First-principles data

Measurements on PtTe2 (P-3m1) find a volume of 24.43 Å³/atom (diffraction).
Task: estimate the optB86b-vdW result for PtTe2 in P-3m1.
Answer: volume 25.0 A^3/atom

Q: What does vdW-DF-cx give for ordered BeTe$_{0.5}$Se$_{0.5}$ in R3m?
A: The volume is 19.8 A^3/atom.